DFT results

When tetragonal PdNiGeSi (P4mm) is calculated with GGA-PBE, the average DOS within approximately ±0.2 eV of the Fermi level is 0.298 states/eV per atom. When Sn2SSe (Pmn21) is calculated with rev-vdW-DF2, the cell volume per atom is 25.9 A^3/atom. We ran SCAN on rhombohedral ordered Ge$_{0.2}$Si$_{0.8}$ (R$\bar{3}$m) (sheared by +5.4% between the [11$\bar{2}$0] and [1$\bar{1}$00] axes) and found that its computed bandgap energy is 0.27 eV. When Ge0.2Si0.8 (alloy, amorphous) is measured, the optical gap is 1.62 eV (film, hydrogenated (a-Si1-xGex:H), glow discharge). When tetragonal Ba$_2$TaSnO$_6$ (P4/mmm) ((001)-plane biaxial strain: +3.6%) is calculated with rSCAN, the average DOS within approximately ±0.2 eV of the Fermi level is 0.102 states/eV per atom. We ran r²SCAN on SnRuSr$_{2}$O$_{6}$ (I4/m) ((001) biaxial strain, ε = +1.6%) and found that its magnetic moment is 0.20 Bohr magnetons per atom. When tetragonal LiBiO$_2$ (P4mm) ((100)-plane biaxial strain: +4.5%) is calculated with PBE+D3(BJ), the lowest zone-centre optic mode frequency (negative when imaginary) is 207.8 cm-1, the one-third of the trace of the high-frequency dielectric tensor is 6.218 and the isotropically averaged refractive index n(λ → ∞) is 2.494. When orthorhombic perovskite MgGeO$_3$ (+1% (001) biaxial strain, out-of-plane dimension fixed) is calculated with HSE06@PBE, the computed direct gap E$_g$,dir is 4.443 eV. Experiment gives unstrained MgGeO3 (Pbca) an optical gap of 5.68 eV (polycrystal, 295 K, diffuse reflectance). We ran GGA-PBEsol on a 2D sheet of TiSSe (in the unit cell of SnSSe) and found that its computed bandgap energy is 0.35 eV. When monoclinic MgPb$_4$S$_3$Se$_2$ (Cm) (sheared by +4.5% between the [001] and [010] axes) is calculated with mBJ, the reciprocal of the direction-averaged inverse hole effective mass is 0.279 mₑ. We ran HSE06+D3(BJ)-ATM on tetragonal ordered YSc$_{2.5}$Ga$_{0.5}$N$_4$ (P4/mmm) and found that its computed bandgap energy is 1.13 eV. We ran GGA-PBEsol on a 2D sheet of TaS$_2$ and found that its lowest zone-centre optic mode frequency (negative when imaginary) is 224.0 cm-1. When monoclinic SnPtS$_4$ (P2/m) is calculated with PET-OMat-S+D3(BJ) (machine-learned potential), the cell volume per atom is 19.8 A^3/atom. When trigonal Ta$_4$OSe$_7$ (P3m1) is calculated with PBE+D3(BJ), the formation energy is -0.94 eV atom⁻¹. We ran GGA-PBEsol on monoclinic GeSO$_3$ (P2$_1$/m) (remark: without LO-TO splitting) and found that its highest Γ-point phonon frequency is 907 cm-1. When trigonal MgBe$_2$As$_2$ (P$\bar{3}$m1) is calculated with r²SCAN, the static ε$_r$ is 17.9. We ran GGA-PBEsol on monoclinic Si$_8$C$_7$Ge (Pm) (uniaxial strain ∥ [010]: -0.75%) and found that its average DOS within approximately ±0.4 eV of the Fermi level is 0.089 states/eV per atom, its E(ε) − E(0) is 0.753 meV/atom and its uniaxial tensile stress (negative in compression) is -2.641 GPa. When Mg3Zn2CdSe6 (P31m) is calculated with HSEsol, the computed bandgap energy is 2.52 eV. When a 2D sheet of Bi$_2$AsSb$_3$Se$_4$Te$_5$ (uniaxial strain of -1.2% parallel to the shortest primitive vector) is calculated with LDA (remark: doubtful), the E$_{vac}$ − E$_{CBM}$ is 4.59 eV. When tetragonal Ir$_2$Cu (I4/mmm) is calculated with GGA-PBE, the average DOS within approximately ±0.2 eV of the Fermi level is 1.009 states/eV per atom and the ⟨v$_F$⟩ is 3.557 10⁵ m/s. When Hf5ZrC2N4 (P-3m1) is calculated with MACE-MPA-0 (machine-learned potential) (remark: without LO-TO splitting), the highest Γ-point phonon frequency is 603 cm-1. When rhombohedral B$_6$AlP$_7$ (R3m) is calculated with PET-MAD-S 1.6 (machine-learned potential) (remark: without LO-TO splitting), the highest Γ-point phonon frequency is 791 cm-1. When trigonal GaAl$_5$Sb$_6$ (P3m1) is calculated with PET-OMAD-S (machine-learned potential), the cell volume per atom is 29.0 A^3/atom. We ran GGA-PBEsol on Ce2SnPbO6 (R3) (+3% biaxial strain in the (0001) plane) and found that its computed bandgap energy is 1.35 eV. When hexagonal Rh$_5$B$_4$ (P6$_3$/mmc) (+2.4% (10$\bar{1}$0) biaxial strain, out-of-plane dimension fixed) is calculated with GGA-PBEsol, the mean NN distance is 2.127 Å, the shortest Rh–X distance (X in the first shell) is 2.076 Å and the longest Rh bond length in the first coordination shell is 2.334 Å.